First-principles data

Crystal & Space group & Case & observed & Method & Remark & Result \\
\hline
Ag2SnSTe2 & Cmc2_1 & - & - & r2SCAN & - & highest Γ-point phonon frequency of the simulation cell 278.7 cm⁻¹ \\
Cd3ZnSTe3 & R3m & - & - & r2SCAN & - & lattice parameter a 4.433 angstrom; lattice constant c 43.65 angstrom; density 5.483 g cm⁻³; average nearest-neighbour interatomic distance 2.660 angstrom \\
Rb3TeF & Pm-3m & +3% biaxial strain in the (001) plane, other dimensions held & - & HSE06 & - & calculated energy gap 2.68 eV \\
BaO3 & Aea2 & - & - & AM05 & - & hole effective mass (harmonic mean over directions) 2.359 m_e \\
SrPdH6 & R-3m & - & - & PBEsol & - & Debye characteristic temperature from elastic data 376.9 K \\
TbOF & P4/nmm & - & - & HSE06 & - & calculated energy gap 0.00 eV \\
InGaAlBAs4 & I-4 & on the lattice of InGaAlBP4 & - & r2SCAN & - & average nearest-neighbour interatomic distance 2.184 angstrom; avg. 1NN shell distance (As site) 2.045 angstrom \\
Li2H6PtO6 & P-3 & under biaxial strain of -1.5% in the (0001) plane & - & GLLB-SC & - & calculated energy gap 4.40 eV \\
Hf2GaO & P6_3/mmc & - & - & AM05 & - & DOS within ~0.2 eV of E_F 0.625 states/eV per atom \\
orthorhombic bismuth triselenide & Pnma & - & volume 28.11 Å³/atom (diffraction) & rVV10 & - & volume per atom 29.6 Å3/atom \\
Ba2SrHf3O9 & P-3m1 & - & - & OFR2 & - & electron band mass 0.48 m_e \\
MgSr2Al7 & P-4m2 & - & - & PET-OMat-S (machine-learned potential) & without LO-TO splitting & ω_max(Γ) 348 cm⁻¹ \\
Cs2KInBr3Cl & Pm & - & - & PET-OMAD-S (machine-learned potential) & - & formation energy per atom -1.59 eV per atom \\
LaIrH6 & R-3m & +1.2% biaxial strain in the (11-20) plane & - & r2SCAN+D3(BJ) & - & volume per atom 9.4 Å3/atom \\
GaY2BP4 & Pm & in the GaIn2BP4 lattice & - & LAK & - & calculated energy gap 0.56 eV \\
Ta3NbCr8 & P-4m2 & - & - & AM05 & doubtful: it includes the strain energy of another functional's geometry & formation energy per atom -0.10 eV per atom \\
CuSi & Immm & at 2.5 GPa & - & r2SCAN & - & volume per atom 13.6 Å3/atom \\
Mg2BeHgS4 & R3m & - & - & PBEsol & - & hole effective mass (harmonic mean over directions) 0.648 m_e; arithmetic mean of the Voigt and Reuss shear moduli 18.23 GPa; polycrystalline Young's modulus (Hill) 49.89 GPa; C11 85.36 GPa; C12 48.27 GPa \\
Ir4Fe & R-3m & - & - & PBEsol & - & lowest zone-center optical phonon frequency (negative if imaginary) 69.47 cm⁻¹ \\
zinc-blende cadmium(II) selenide & - & under biaxial strain of -1.2% in the (110) plane & - & Stillinger-Weber (force field) & - & E(ε) − E(0) 2.749 meV per atom; average in-plane stress (tensile positive) -1.339 GPa \\
zinc silicon nitride & I-42d & under biaxial strain of +2% in the (110) plane & - & PBEsol & - & static dielectric constant κ 10.1 \\
Ba6NaCd2In3 & Immm & - & - & HSE06 & - & volume per atom 39.9 Å3/atom \\
BaAgBr3 & C2/m & - & - & PBEsol & - & hole effective mass (harmonic mean over directions) 0.840 m_e; arithmetic mean of the Voigt and Reuss shear moduli 8.48 GPa; polycrystalline Young's modulus (Hill) 22.64 GPa; highest Γ-point phonon frequency of the simulation cell 165.2 cm⁻¹; Poisson's ratio (Voigt–Reuss–Hill average) 0.336; longitudinal wave velocity of the polycrystalline aggregate 2.624 km/s \\
RbFeS2 & C2/c & - & ordered moment 1.8 μB (powder, for Fe, neutron diffraction) & HSE06 & - & highest Γ-point phonon frequency of the simulation cell 398.4 cm⁻¹; largest atomic spin magnetic moment 3.713 μB \\